First-principles data

CoCuLiSi (space group F-43m) / DFT-r2SCAN / formation energy per atom -0.21 eV per atom
LiTiSi2O6 (space group C2/c) / r²SCAN+U / formation energy per atom -3.06 eV per atom
MnO6SbSr2 (space group I4/m) / r²SCAN+U+rVV10 / formation energy per atom -2.56 eV per atom
CdNaTe2Tl (space group I-4m2) / r²SCAN+rVV10 / formation energy per atom -0.57 eV per atom
AsTa4Te5 (space group C2/m) / r²SCAN+rVV10 / formation energy per atom -0.41 eV per atom
CsF6GaTl2 (space group P21/m) / DFT-HSE06 / formation energy per atom -2.47 eV per atom
VCo5Ni2 (space group Pmmm) / DFT-r2SCAN / formation energy per atom -0.04 eV per atom
Ba3Os2O7 (space group I4/mmm) / r²SCAN+rVV10 / formation energy per atom -2.17 eV per atom
O (space group C2/m) / DFT-r2SCAN / formation energy per atom 0.13 eV per atom
BMoP (space group P63/mmc) / DFT-r2SCAN / formation energy per atom 0.58 eV per atom
F6RaV (space group R-3m) / r²SCAN+U / formation energy per atom -3.54 eV per atom
FFe2O4Si (space group C2/c) / r²SCAN+U / formation energy per atom -2.31 eV per atom
Ag2Cl5Pd (space group P-1) / DFT-r2SCAN / formation energy per atom -0.64 eV per atom
S (space group R-3) / rev-vdW-DF2 / formation energy per atom 0.03 eV per atom [lab value: S (monoclinic, P21/c): formation enthalpy 0.3 kJ/mol (298 K, relative to rhombic S)]
LuN3W (space group Pna21) / DFT-r2SCAN / formation energy per atom -1.16 eV per atom
ZrCo (space group Cmcm), no spin / DFT-r2SCAN / formation energy per atom -0.18 eV per atom [lab value: ZrCo (Pm-3m): formation enthalpy -71.6 kJ/mol (298 K, direct synthesis calorimetry)]
Ba2Rh9Cd2Zn6 (space group R-3m) / DFT-r2SCAN / formation energy per atom -0.28 eV per atom
Cl3TlV (space group P63/mmc) / r²SCAN+U / formation energy per atom -1.46 eV per atom
AgAu2KZn2 (space group Cmmm) / DFT-r2SCAN / formation energy per atom -0.21 eV per atom
SrMgAu2 (space group Fm-3m) / DFT-PBE / formation energy per atom -0.58 eV per atom
LuO6TlW (space group Pc) / DFT-HSE06 / formation energy per atom -2.13 eV per atom
CsKSe (space group Pnma) / DFT-PBE / formation energy per atom -1.10 eV per atom
CrH8Th (space group Amm2) / DFT-PBE / formation energy per atom -0.18 eV per atom
Al3N5TiZn (space group R3m) / DFT-HSE06 / formation energy per atom -1.21 eV per atom
HgI2 (space group Cmce) / r²SCAN+D4 / formation energy per atom -0.34 eV per atom [lab value: HgI2 (P42/nmc): formation enthalpy -105 kJ/mol, or -0.363 eV/atom (298 K)]
B2H6 (space group P21/c), spin polarization neglected / DFT-PBE / formation energy per atom -0.04 eV per atom
Co3Pt (space group Pm-3m) / DFT-r2SCAN / formation energy per atom -0.08 eV per atom
rock-salt CeS / DFT-PBE / formation energy per atom -2.06 eV per atom [lab value: formation enthalpy -456.5 kJ/mol (cubic, 298 K)]
BiF4K (space group I41/amd) / DFT-r2SCAN / formation energy per atom -2.77 eV per atom
CrGe (space group Pnma) / DFT-r2SCAN / formation energy per atom 0.07 eV per atom
spinel Ga2MnO4 / r²SCAN+U / formation energy per atom -2.17 eV per atom
HgSe2Sr (space group R-3m) / DFT-r2SCAN / formation energy per atom -1.23 eV per atom